## Hf3Pd4Si4 [Immm]
the Boltzmann equation for a metal (r²SCAN, scaled by Ziman's formula, with PBEsol's spin-orbit correction) results
electrical resistivity due to phonon scattering at 77 K in the Ziman approximation, using r2SCAN with any correction for spin-orbit interaction: 8.27 μΩ cm

## SrBiO2Cl [#63]
HSE06 hybrid DFT results
computed energy gap: 4.50 eV
expt.: band gap 3.5 eV (powder)

## Mg3Hg2Se5(30-2) [#5]
r2SCAN meta-GGA results
surface energy γ: 0.39 J/m²

## Al2BiAs [#122]
HSE06+D3 results
volume per atom: 25.9 Å3/atom